kagome-staircase nickel orthovanadate; MACE-MPA-0 (machine-learned potential); volume 11.2 Å³/atom; vs measured: volume 10.74 Å³/atom (diffraction)
tetragonal SrB₂C₂ (P4/mbm, no. 127); MS-B86bl; volume 12.2 Å³/atom
monoclinic Sn₂Ge₂S₃Se (Cm, no. 8), under biaxial strain of -1% in the (001) plane; DFT-PBEsol; strain energy 1.185 meV/atom; average in-plane normal stress (+ tensile, − compressive) -0.868 GPa
Ru2CoPtNi2Al6 (I4mm); DFT-PBEsol; total magnetic moment per atom 0.03 Bohr magnetons per atom
cubic TaIrSi (F4̄3m, no. 216); DFT-HSE06; calculated lowest direct bandgap 2.272 eV; reciprocal of the direction-averaged inverse hole effective mass 0.635 m_e; modulus of rigidity (Hill average) 101.3 GPa; E_Hill 266.2 GPa; C11 337.6 GPa; C12 187.2 GPa
monoclinic Zr₂PbGeS₆Se₂ (Cm, no. 8); HISS; calculated electronic band gap 1.33 eV
triclinic Ir₄BiSb₃P₄ (P1, no. 1); DFT-HSE06; calculated electronic band gap 1.12 eV
tetragonal LaTa₂Ru₃ (P4/mmm, no. 123); DFT-r2SCAN; ρλ product along [001] 13.28 10⁻¹⁶ Ω m²
IrIn6 (P4/mmm), +3% biaxial strain in the (110) plane; HISS; near-Fermi-level density of states (DOS, window half-width ≈ 0.2 eV) 0.377 states/eV per atom; average in-plane normal stress (+ tensile, − compressive) 1.854 GPa
orthorhombic BaLaAgS₃ (Cmcm, no. 63), uniaxial strain ε = -1.5% along [001]; DFT-HSE06; lowest Γ-point phonon frequency excluding acoustic modes (imaginary reported as negative) 46.42 cm^-1
tetragonal Cs₄Li₄PoTe₃ (I4mm, no. 107); DFT-r2SCAN; me* 0.37 m_e
monoclinic Rb₂YScS₄ (P2/m, no. 10); DFT-PBEsol; incompressibility 49 GPa
tetragonal Na₂MgSiSe₄ (I4̄2m, no. 121), at the lattice parameters of Na₂CdSiSe₄; DFT-r2SCAN; lowest Γ-point phonon frequency excluding acoustic modes (imaginary reported as negative) 57.87 cm^-1; ⟨ε∞⟩ 4.892; orientationally averaged refractive index in the long-wavelength limit 2.212; ne − no 0.143
Mg2Cd2Zn2Se5S (C2); DFT-PBEsol; incompressibility 56 GPa
rhombohedral LaPdCuZn (R3m, no. 160), under biaxial strain of -3.6% in the (112̄0) plane; DFT-r2SCAN; a-axis lattice constant 4.280 Å; cell parameter along the c axis 14.09 Å; density ρ 8.071 g cm⁻³; average nearest-neighbour interatomic distance 2.590 Å; shortest Cu–X distance (X in the first shell) 2.470 Å; d_max from Cu to its first coordination shell 3.132 Å
tetragonal FrCsAt₂ (P4/mmm, no. 123), under biaxial strain of +0.8% in the (001) plane; DFT-PBEsol (remark: without LO-TO splitting); maximum zone-center phonon frequency (no LO-TO splitting) 52 cm^-1
monoclinic Mg₆SSe₂Te₃ (Pm, no. 6), biaxially strained by +2.4% in the (100) plane, cell otherwise fixed; PBE0; calculated lowest direct bandgap 3.400 eV
In2GaAlN4 (P-42m), -3% biaxial strain in the (001) plane, other dimensions held; DFT-r2SCAN; calculated lowest direct bandgap 1.407 eV
rhombohedral Mo₂VC₂ (R3̄m, no. 166), at the lattice parameters of Ta₂VC₂; r2SCAN+D3(BJ); near-Fermi-level density of states (DOS, window half-width ≈ 0.2 eV) 0.674 states/eV per atom
zincite (zinc(II) oxide), under biaxial strain of +2.4% in the (101̄0) plane; MACE-MPA-0 (machine-learned potential) (remark: without LO-TO splitting); maximum zone-center phonon frequency (no LO-TO splitting) 487 cm^-1; vs measured: unstrained ZnO (P63mc): highest zone-centre phonon 551.7 cm⁻¹ (single crystal, 10 K, inelastic neutron scattering)
tetragonal Ca₂AgIn (P4/mmm, no. 123); DFT-r2SCAN; lowest Γ-point phonon frequency excluding acoustic modes (imaginary reported as negative) 68.98 cm^-1
triclinic FrRuCl₂F₄ (P1̄, no. 2); DFT-PBEsol (remark: not the ground state); volume 22.4 Å³/atom
La2O2Se (P-3m1), at 2 GPa; DFT-HSE06; calculated electronic band gap 3.42 eV
rhombohedral K₃SbTe₃ (R3m, no. 160); DFT-HSE06; calculated lowest direct bandgap 1.581 eV
fcc Ir (Fm-3m), +1.6% uniaxial strain along [110]; DFT-PBEsol; resistivity ρ at 300 K 4.5 μΩ cm; vs measured: unstrained Ir (fcc, Fm-3m): resistivity 5.3 μΩ cm (273 K)
cubic Sc₃InN₄ (Pm3̄m, no. 221); DFT-r2SCAN (remark: without LO-TO splitting); maximum zone-center phonon frequency (no LO-TO splitting) 544 cm^-1
monoclinic Ag₃Co₃Se₅S (Cm, no. 8); DFT-r2SCAN; highest Gamma-point phonon wavenumber of the calculated cell 350.9 cm^-1
orthorhombic ScIn₂AlN₄ (Cmmm, no. 65), 1.5 GPa; DFT-r2SCAN; calculated electronic band gap 1.59 eV
tetragonal Fr₂MoOI₅ (I4mm, no. 107), uniaxial strain ε = -1.5% along [110]; LAK (remark: not the ground state); maximum local spin moment 0.901 Bohr magnetons
trigonal AlGeO₃ (P3̄1m, no. 162); optPBE-vdW; C13 61.83 GPa; C33 191.9 GPa; C44 39.10 GPa; Hill-averaged Poisson ratio 0.279; isotropic aggregate VP 7.355 km/s; S-wave velocity of the polycrystalline material 4.070 km/s
monoclinic zirconium trisulphide (ZrS₃) (P2₁/m, no. 11), uniaxial strain ε = +2% along [100]; GFN1-xTB (tight binding) (remark: doubtful: it relaxed to a cell whose proportions differ from the given one's by over 8%); strain energy 2.071 meV/atom; stress along the uniaxial loading direction (positive for tension) 1.651 GPa
tetragonal NiCuTe (P4/nmm, no. 129); DFT (LDA); volume 15.0 Å³/atom